Simulation summary

## Ge1 S2 in P63mc
vdW-DF-cx results
energy of formation: -0.3 eV per atom
experiment: Ge1 S2 (P21/c): formation enthalpy = -125 kJ/mol (at 298 K, by fluorine bomb calorimetry)

## LiMg2Al2PTe4 in C2221
r2SCAN meta-GGA results
energy of formation: -0.8 eV per atom

## ordered BeSe0.5S0.5 in Pmn21
HSE06 hybrid DFT results
energy of formation: -1.0 eV per atom

## Si1 Tc1 Ti1 in P-62m
r2SCAN meta-GGA results
energy of formation: -0.9 eV per atom

## Mo6NiZn3N2 in R32
r2SCAN meta-GGA results
energy of formation: -0.2 eV per atom

## Al2 O9 Te2 in R-3c
r2SCAN meta-GGA results
energy of formation: -1.9 eV per atom

## Lu2O2Se in I4/mmm
r2SCAN+rVV10 results
energy of formation: -3.3 eV per atom

## B16 Pt1 Ru7 in Imm2
r2SCAN meta-GGA results
energy of formation: -0.2 eV per atom

## Cr1 Mo1 O6 in P21/m
r2SCAN+U+rVV10 results
energy of formation: -1.6 eV per atom

## Co1 Ni7 O1 Se15 in P1
r2SCAN meta-GGA results
energy of formation: -0.3 eV per atom

## ordered OsGe0.25Si0.75 in R-3m
r2SCAN meta-GGA results
energy of formation: -0.2 eV per atom

## ordered Ba2.5Sr3.5ScInIr2O12 in P2, non-spin-polarized
r2SCAN meta-GGA results
energy of formation: -2.5 eV per atom

## Mn2FeGa2Al in P4/nmm
r2SCAN meta-GGA results
energy of formation: -0.2 eV per atom

## Al1 Gd1 S24 Sc22 Te12 in Pm
r2SCAN+rVV10 results
energy of formation: -1.9 eV per atom

## AcTaO4 in P2/c
r2SCAN meta-GGA results
energy of formation: -3.5 eV per atom

## KMg3In5Te12 in P1
r2SCAN+rVV10 results
energy of formation: -0.6 eV per atom

## ordered Hf1.5Zr0.5Si in P-62m
r2SCAN meta-GGA results
energy of formation: -0.7 eV per atom

## In2 Ir5 K3 Sn8 in P-3m1, non-spin-polarized
r2SCAN+rVV10 results
energy of formation: -0.2 eV per atom

## As4 Cu3 La3 in I-43d
r2SCAN+rVV10 results
energy of formation: -1.0 eV per atom

## Bi3 O1 Te3 in P63/m
r2SCAN+rVV10 results
energy of formation: -0.4 eV per atom

## Al1 Ca2 Li1 Si2 in Pmc21
r2SCAN meta-GGA results
energy of formation: -0.5 eV per atom

## Ca4MgNi in F-43m
r2SCAN meta-GGA results
energy of formation: 0.0 eV per atom

## ordered LiAlSe0.5S1.5 in C2
r2SCAN meta-GGA results
energy of formation: -1.4 eV per atom

## As2Se3 in C2/m
r2SCAN+D4 results
energy of formation: -0.1 eV per atom
experiment: As2Se3 (phase not stated): formation enthalpy = -102.51 kJ/mol (single crystal, 298.15 K)